ordered Cd₀.₈Hg₀.₂Te (I4̄m2)
functional: HSE12s
theoretical band gap: 1.2 eV
experiment: Cd0.8Hg0.2Te (alloy, F-43m): band gap = 1.05 eV (300 K, optical transmission)

ordered Sn₁.₅Ge₂.₅C (Imm2)
functional: r²SCAN+rVV10
theoretical band gap: 0.0 eV

CuGaGe (110) surface (F4̄3m), film thickness 10.2 Å
functional: DFT-HSE06
theoretical band gap: 0.0 eV

Al₄AsGa₆P₈Sb (Pm)
functional: DFT-r2SCAN
theoretical band gap: 0.8 eV

Ag₂Cu₅ (I4/mmm)
functional: DFT-HSE06
theoretical band gap: 0.0 eV

Ir₂MgTi₂, (101)-cut slab, slab thickness of about 11 Å, indexed in the ordered cell, Ir atoms nearest the surface replaced with Co
functional: DFT-HSE06
theoretical band gap: 0.0 eV

GeNi₃ (100) surface (I4/mmm), film thickness 3.6 Å
functional: DFT-r2SCAN
theoretical band gap: 0.0 eV

In4GaAs5 (R3m), (11-20) surface, 6.4 Å film
functional: DFT-HSE06
theoretical band gap: 1.0 eV
experiment: Ga0.2In0.8As (alloy, F-43m): band gap = 0.51 eV (film, 300 K, direct, epitaxial single crystal on (100) GaAs, n = 1e17 to 1e18 cm-3, electroreflectance)

Mn₃Rh₂Se₈ (C2/m)
functional: DFT-HSE06
remark: not the ground state
theoretical band gap: 0.0 eV

AuCoIn₆NiPd (Pm)
functional: BEEF-vdW
theoretical band gap: 0.0 eV

AlPt₅Zn₂ (100) surface (Pbam), film thickness 10.8 Å
functional: DFT-HSE06
theoretical band gap: 0.0 eV

BaBi2O6 (P-31m), (10-11) surface, 11.1 Å film
functional: DFT (LDA)
theoretical band gap: 0.8 eV
experiment: bulk BaBi2O6 (P-31m): band gap = 2.6 eV (powder, 295 K, diffuse reflectance)

Fe₅GaTi₄ (110) surface (P4/mmm), film thickness 8.2 Å
functional: DFT-r2SCAN
remark: doubtful
theoretical band gap: 0.0 eV

NbW2Se6 (Cm)
functional: HSE03
theoretical band gap: 0.0 eV

CoPt4Ni4 (I4/mmm), (100) surface, 15.8 Å film
functional: HISS
theoretical band gap: 0.0 eV

CrPd4 (I4/m), (001) surface, 3.9 Å film
functional: PBEsol+DMFT
remark: not the ground state
theoretical band gap: 0.0 eV

Cu₄YZn₂ (100) surface (I4/mmm), film thickness 9.5 Å
functional: DFT-HSE06
theoretical band gap: 0.0 eV

Ir₃Ti₄ (101̄0) surface (P6₃/m), film thickness 12.9 Å
functional: HSE12s
theoretical band gap: 0.0 eV

ordered In₀.₂Al₀.₈P (100) surface (I4̄), film thickness 17.5 Å
functional: DFT-r2SCAN
theoretical band gap: 1.0 eV

Se₅Te (100) surface (C2), film thickness 21.1 Å
functional: DFT-r2SCAN
theoretical band gap: 0.6 eV

YZn₂Zr (110) surface (P4/mmm), film thickness 9.6 Å
functional: DFT-HSE06
theoretical band gap: 0.0 eV

NiPt₂Si₄ (R3̄m)
functional: HSE12s
theoretical band gap: 0.0 eV

Sr4Ir2CdIn3 (Cm)
functional: DFT-PBEsol
theoretical band gap: 0.0 eV

Sc2Ge (P4/nmm), (001) surface, 22.3 Å film
functional: DFT-HSE06
theoretical band gap: 0.0 eV

BCuSSe (010) surface (Cc), film thickness 14.4 Å
functional: DFT-HSE06
theoretical band gap: 2.3 eV

La₂MgO₆Zr (010) surface (P2₁/c), film thickness 5.8 Å
functional: HISS+SOC
theoretical band gap: 5.0 eV

hexagonal close-packed aluminum (101̄1) surface, film thickness 6.5 Å
functional: BLYP
theoretical band gap: 0.0 eV
experiment: bulk Al (phase not stated): band gap = 0 eV (a metal, no gap)

InLaPdPt (P6₃mc)
functional: r²SCAN-L
theoretical band gap: 0.0 eV

NbV3Te8 (R-3m), sheet, 2 layers
functional: PBEsol+DMFT
theoretical band gap: 0.0 eV

MoPdV₂ (110) surface (P4/mmm), film thickness 8.7 Å
functional: HSE12s+SOC
theoretical band gap: 0.0 eV

C₂Mn₂Sc (Fddd)
functional: DFT-HSE06
theoretical band gap: 0.0 eV

NiPt₂Ta (100) surface (Pmmn), film thickness 6.6 Å
functional: DFT-HSE06
theoretical band gap: 0.0 eV